DFT results

Compound; Symmetry; Theory; Mean atomic volume [Å³/atom]; measured
Cu3VO4 (copper(I) orthovanadate); I-42m, #121; r2SCAN meta-GGA; 11; -
rubidium barium bismuth oxide RbBaBi2O6; Fm-3m, #225; r2SCAN meta-GGA; 16; -
CsRb4Br5; C2/m; r2SCAN+rVV10; 46; -
cesium barium europium chloride Cs2BaEuCl6; P21/c, #14; DFT (PBE); 38; -
Rb2NiPtF6; P4/mmm; r2SCAN+U; 15; -
thallium chromium sulfide TlCrS2; R3m, #160; HSE06+D3; 20; volume 19.80 Å³/atom (diffraction)
cesium silver mercury telluride CsAgHgTe2; Cmme, #67; r2SCAN+rVV10; 36; -
Ta-Os-Ir compound Ta2Os3Ir3; P63/mmc, #194; DFT (PBE); 15; -
LaBiTe3; R3m; rev-vdW-DF2; 37; -
barium bismuth manganese fluoride Ba3BiMnF5; P4/nmm, #129; r2SCAN+U; 22; -
Cr2AsP3; Pm, #6; r2SCAN+rVV10; 16; -
lanthanum titanium oxide La2Ti3O9; P4/mmm, #123; r2SCAN+U; 13; -